With r2SCAN, we obtain for Ba3ZnNb2O9 in #164 a direction-averaged CLTE at room temperature (full QHA with r2SCAN) of 11.5 10⁻⁶/K and a fraction of the positive contribution to thermal expansion canceled by modes with negative Grüneisen parameters at room temperature (r2SCAN) of 0.00 %.

Calculations on LiMgPdSn in #216 with r2SCAN yield an average volume per atom of 16.8 Å3/atom. In the lab, it shows a volume of 16.54 Å³/atom (diffraction).

Calculations on MgBeTe2 in #122 with r2SCAN+rVV10 yield a theoretical density of 4.37 g/cm3, an energy above the lowest-energy combination of other phases of 38 meV/atom and a cohesive energy (E_coh) of 3.38 eV atom⁻¹.

Calculations on Zn3TeS2 in #9 with r2SCAN yield a theoretical density of 4.82 g/cm3, an energy above the lowest-energy combination of other phases of 42 meV/atom and a cohesive energy (E_coh) of 2.90 eV atom⁻¹.